DFT results

Cs2AgYBr6 (Fm-3m); MACE-MPA-0 (machine-learned potential); volume 37.2 Å³/atom
InLi7O4 (Pmmm); GGA-PBE; density 2.719 g/cm³; mean distance to the nearest neighbour 1.915 Å; lattice constant a 3.091 Å; lattice constant b 6.272 Å; lattice constant c 7.163 Å; mean distance from the Li site to its 2 nearest neighbours 1.925 Å
HfNbCN (C2); r²SCAN; formation energy -1.27 eV/atom
W3Ta (P2/m); GGA-PBEsol; volume 16.1 Å³/atom
RbTe2O6 (Fd-3m); r²SCAN; volume 15.6 Å³/atom
Ag3NbSe4 (P-43m); GGA-PBE (remark: without LO-TO splitting); highest zone-center phonon frequency 274 cm-1
Co2NiCu (Imm2), +2.4% shear strain between [100] and [010]; r²SCAN; density of states within about 0.2 eV of the Fermi level 0.838 states/eV per atom; mean Fermi velocity 3.269 10⁵ m/s; spin polarisation near the Fermi level -67.56 %; largest spin moment on one atom 1.894 μB
NbW3CrN5 (P3m1); GGA-PBE (remark: doubtful); largest spin moment on one atom 0.722 μB
Nd2NiO4 (I4/mmm); GGA-PBEsol; volume 12.4 Å³/atom; vs observed: volume 12.96 Å³/atom (diffraction)
ZrAl8 (I4/mmm), with the lattice vectors of ZrGa8; GGA-PBE; density of states within about 0.2 eV of the Fermi level 0.538 states/eV per atom
zinc pyroarsenate (C2/m), -1.2% (010) biaxial strain; MACE-MPA-0 (machine-learned potential); volume 12.4 Å³/atom; vs observed: unstrained Zn2As2O7 (C2/c): volume 12.13 Å³/atom (240 K, diffraction)
ordered Mg0.25Zn0.75S (P3m1); GGA-PBEsol; calculated band gap 2.26 eV; vs observed: Mg0.25Zn0.75S (alloy, P63mc): band gap 3.95 eV (film, 300 K, optical transmission)
rubidium lead triiodide (Pnma); RPBE (remark: doubtful); hole mass (harmonic mean over directions) 0.867 m_e
potassium telluride (Fm-3m), under an applied pressure of 4 GPa; r²SCAN; lattice constant a 7.696 Å; density 2.999 g/cm³; mean distance to the nearest neighbour 3.333 Å; shortest distance from K to its first shell of neighbours 3.333 Å; longest distance from K to its first shell of neighbours 3.333 Å; change in volume -16.91 %; vs observed: K2Te (antifluorite, Fm-3m) at ambient pressure: a = 8.168 Å; K2Te (fluorite, Fm-3m) at ambient pressure: density 2.51 g/cm³ (X-ray)
wurtzite gallium(III) arsenide, (0001) in-plane biaxial strain of +1.5%, no out-of-plane cell relaxation; GGA-PBEsol (remark: without LO-TO splitting); highest zone-center phonon frequency 259 cm-1; vs observed: GaAs (P63mc): highest zone-centre phonon 267 cm⁻¹ (nanostructure, Raman scattering at room temperature)
WV3O8 (C2/m); GGA-PBEsol; density of states within about 0.4 eV of the Fermi level 0.529 states/eV per atom; spin polarisation near the Fermi level 60.69 %; largest spin moment on one atom 1.104 μB
magnesium aluminum oxide (Imma), (010) in-plane biaxial strain of +2.4%, no out-of-plane cell relaxation; GGA-PBE; calculated band gap 4.15 eV
Ga4AlSb5 (I-4); PET-MAD-S 1.6+D3(BJ) (machine-learned potential); lowest optical phonon at the zone centre (negative if imaginary) 67.83 cm⁻¹
LaRe2SiC (Cmcm); PET-OMat-S (machine-learned potential) (remark: without LO-TO splitting); highest zone-center phonon frequency 780 cm-1
Al3PAs2 (P3m1), [11-20]–[0001] shear strain: +1.5%; HSE06+D3(BJ); calculated band gap 2.03 eV
Cs2LiInCl6 (P4/mmm), +3.6% strain along [110], no Poisson relaxation; PET-MAD-S 1.6+D3(BJ) (machine-learned potential); energy relative to the unstrained cell 5.451 meV/atom; uniaxial stress, positive in tension 1.656 GPa
PdPb2 (I4/mcm); GGA-PBE; density of states within about 0.2 eV of the Fermi level 0.486 states/eV per atom
Ba2YNbO6 (Fm-3m), +0.75% biaxial strain in the (001) plane; HSE06@PBE; calculated band gap 4.82 eV; vs observed: unstrained Ba2YNbO6 (Fm-3m): band gap 3.8 eV (powder, diffuse reflectance)
corundum-type indium(III) oxide; PBEsol+D3(BJ) (remark: without LO-TO splitting); highest zone-center phonon frequency 587 cm-1; vs observed: highest zone-centre phonon 590 cm⁻¹ (the highest Raman-active mode, of Eg symmetry, at room temperature, by Raman scattering, on a powder)
ZrSn2S6, sheet, +1% biaxial strain in its plane; LAK; calculated band gap 1.60 eV
wurtzite CdS (P63mc), at 2 GPa; GGA-PBE; lattice constant a 4.148 Å; lattice constant c 6.753 Å; density 4.768 g/cm³; mean distance to the nearest neighbour 2.536 Å; shortest distance from Cd to its first shell of neighbours 2.536 Å; longest distance from Cd to its first shell of neighbours 2.542 Å; vs observed: CdS (P63mc) at ambient pressure: density 4.8 g/cm³ (Ag-activated scintillator); CdS (wurtzite, P63mc) at ambient pressure: a = 4.16, c = 6.756 Å
CoNiB2 (Pmn21); PET-OMat-S (machine-learned potential); shear modulus (Hill average) 121.8 GPa; Young's modulus (Hill average) 318.6 GPa; Poisson's ratio (Hill average) 0.308; longitudinal speed of sound in a polycrystal 7.737 km/s; transverse speed of sound in a polycrystal 4.076 km/s; elastic Debye temperature 681.7 K
ordered AlP0.25As0.5Sb0.25 (Pmm2); GGA-PBE; longitudinal speed of sound in a polycrystal 5.745 km/s; transverse speed of sound in a polycrystal 3.297 km/s; elastic Debye temperature 376.5 K
Cs6CoZnCl10 (I-42m); PET-OMat-S (machine-learned potential); lowest optical phonon at the zone centre (negative if imaginary) 22.61 cm⁻¹
Cr2VWMn4 (R-3m), +2.25% (0001) biaxial strain; LDA+SOC; density of states within about 0.2 eV of the Fermi level 1.442 states/eV per atom
ZrMoCN (P3m1); LDA; volume 10.7 Å³/atom
NaCl-type mercuric sulfide, under an applied pressure of 4 GPa; GGA-PBE; volume 20.6 Å³/atom; vs observed: HgS (F-43m) at ambient pressure: volume 25.05 Å³/atom (diffraction)